Calculated properties

formula	symmetry	case	lab value	theory	remark	result
α-SnSe	Pnma	(100)-plane biaxial strain: -0.8%	SnSe (orthorhombic Pnma layered): a = 11.518, b = 4.162, c = 4.444 Å (295 K, Pnma setting, X-ray diffraction, on the paper's own axes); unstrained SnSe (Pnma): density 6.18 g/cm³ (theoretical (fully dense) density)	rev-vdW-DF2	-	unit-cell edge length a 11.73 Å; length of lattice vector b 4.164 Å; lattice parameter c 4.426 Å; D_calc 6.072 g cm⁻³; average nearest-neighbor distance 2.782 Å; minimum first-shell coordination distance d_min of Sn 2.782 Å
Ba3 Si2	P43212	-	-	PBE+D3(BJ)	-	mean atomic volume 32.8 Å3/atom
vacancy-ordered double perovskite K2SeBr6	-	-	-	revPBE	-	calculated band-gap energy 1.90 eV
O8 Si3 Sn1	R3m	-	-	DFT (PBEsol)	-	E_form -2.38 eV atom⁻¹
wurtzite SiGe	-	-	-	DFT (PBEsol)	-	mean atomic volume 21.2 Å3/atom
Hf1 O6 Sr2 Ti1	Fm-3m	(001)-plane biaxial strain: -1%	-	DFT (PBEsol)	-	D_calc 6.566 g cm⁻³; average nearest-neighbor distance 2.117 Å; minimum first-shell coordination distance d_min of Sr 2.798 Å; maximum distance from Sr to its first-shell neighbors 2.820 Å; strain perpendicular to the (001) plane 0.548 %
Hf5MoC4	P-3m1	at 2 GPa	-	DFT (PBEsol)	-	unit-cell edge length a 3.213 Å; lattice parameter c 15.88 Å; D_calc 12.12 g cm⁻³; average nearest-neighbor distance 2.196 Å; minimum first-shell coordination distance d_min of C 2.170 Å; maximum distance from C to its first-shell neighbors 2.310 Å
Ga2 In1 N2 Sb1	Imm2	-	-	DFT (PBEsol)	-	mean atomic volume 16.9 Å3/atom
La2 O3	P6/mmm	-	La2 O3 (C-form, Ia-3): optical gap 5.6 eV (film, onset of strong absorption, UV absorption edge)	DFT (PBEsol)	-	calculated direct band gap 2.000 eV
Br1 Cs1 Ge1 I2	Pmmm	-2% uniaxial strain parallel to [100]	-	DFT (PBEsol)	-	electron effective mass m* 0.19 m0
Ga5 N2 P3	Imm2	pressure: 3 GPa	-	r2SCAN meta-GGA	-	calculated direct band gap 0.507 eV
Cd1 Pb5 Te6	C2/m	-	-	DFT (PBEsol)	doubtful: the gap is so narrow that the bands may be inverted	electron effective mass m* 0.17 m0
Hf1 Mo1 O4	P21/c	-	-	DFT-LDA	-	magnetic moment per atom 0.31 μB/atom
SnO	Pmn21	-	SnO (P4/nmm): bulk modulus 35 GPa (powder, energy-dispersive X-ray diffraction under pressure)	r2SCAN+rVV10	-	incompressibility 21 GPa
Bi2Se2Te	-	sheet, -1.5% biaxial strain in its plane	-	PBEsol+D3(BJ)	-	ionization potential (IP) 5.73 eV
Li2TaNbO6	R-3	-	-	DFT (PBEsol)	-	unit-cell edge length a 5.157 Å; lattice parameter c 13.70 Å; D_calc 6.058 g cm⁻³; average nearest-neighbor distance 1.979 Å
SrLa2Hf3O9	P-3m1	-	-	r2SCAN meta-GGA	-	electronic density of states near the Fermi level (within about 0.4 eV) 0.414 states/eV per atom
Cu4 Ga3 In1 O8	P-3m1	(10-10)-plane biaxial strain: +1%	-	optB88-vdW	-	electron effective mass m* 0.47 m0
Mo1 S1 Te3 W1	P3m1	(0001) biaxial strain, ε∥ = +2%, ε⊥ = 0	-	rev-vdW-DF2	-	lowest zone-centre optic mode frequency (negative when imaginary) 22.71 cm⁻¹
In3P2As	P3m1	-	-	DFT (PBEsol)	-	mean atomic volume 26.3 Å3/atom
Ga3PAs2	I-4m2	-	-	LAK	-	E_form -0.51 eV atom⁻¹
Zr2TiTaSi4	Pmm2	-	-	optB88-vdW	-	electronic density of states near the Fermi level (within about 0.2 eV) 0.460 states/eV per atom
MnP-type ZrTe	-	-	-	DFT (PBEsol)	-	electronic density of states near the Fermi level (within about 0.4 eV) 0.499 states/eV per atom
CdSnO2	P4/nmm	at 0.5 GPa	-	optB88-vdW	-	mean atomic volume 17.2 Å3/atom